With DFT (r2SCAN), we obtain for Ru3WNi2Cu2Al8 [Fmmm] a density of states N(E) averaged over approximately E_F ± 0.4 eV of 0.475 states/eV per atom. Calculations on Y(Mg) (12-fold site) in MgB7 (magnesium heptaboride) [Imma] (1/4 substitution) with hybrid DFT (HSE06) yield a calculated largest E_g near the Fermi energy of 1.022 eV and a calculated E_LUMO − E_HOMO of 0.000 eV. In experiments on undoped MgB7 (Imma), the band gap is 1.9 eV (single crystal, UV-vis spectroscopy). Calculations on Rb3K3Cd6As4P2 [C2/m] with LAK (remark: doubtful: it includes the strain energy of another functional's geometry) yield a mixing energy relative to RbKCd2P2 and RbKCd2As2 in the P-3m1 structure of 0.343 meV per atom. With PET-OMAD-S (machine-learned potential), we obtain for RbKSrCr2O8 [R3m] a cell volume per atom of 15.3 Å³ per atom. Calculations on Sn(Sb) (site 4 of 5) in Ga3Al3PSb5 [Pmm2] (1/10 substitution) with hybrid DFT (HSE06) yield a calculated largest E_g near the Fermi energy of 0.446 eV and a calculated E_LUMO − E_HOMO of 0.000 eV. With MACE-MPA-0 (machine-learned potential), we obtain for a neutral Mg vacancy in Mg3Ag3Sn [P63/m] (28-atom cell, from the pure elements) a formation enthalpy of 0.73 eV. Calculations on Ca3IrIn3Ge2(10-10) [P-62m] (12.6 Å slab) with optB88-vdW (remark: doubtful: it includes the strain energy of another functional's geometry) yield a surface energy γ of 1.01 J/m². Calculations on I(S) (site 2 of 2) in Sc6Ge2PS3 [P-1] (1/9 substitution) with DFT (PBEsol) yield a density of states N(E) averaged over approximately E_F ± 0.4 eV of 0.298 states/eV per atom. Calculations on ordered Zn0.5Hg0.5Te [Cm] with PET-OMAD-S (machine-learned potential) yield a cell volume per atom of 31.3 Å³ per atom. With PBEsol+DMFT, we obtain for Fe3Pb2Ge [P-6m2] a largest long-lived d-shell local moment in the paramagnetic state of 1.422 Bohr magnetons, a maximum equal-time d-shell moment of 2.124 Bohr magnetons and a mass enhancement m*/m of 3.489. With hybrid DFT (HSE06), we obtain for Pt4Se3SO16 [Imm2] an enthalpy of formation of -0.48 eV atom⁻¹. With GW (G₀W₀@HSE06), we obtain for Zn3BiI3 [Pm] a calculated band gap of 1.59 eV.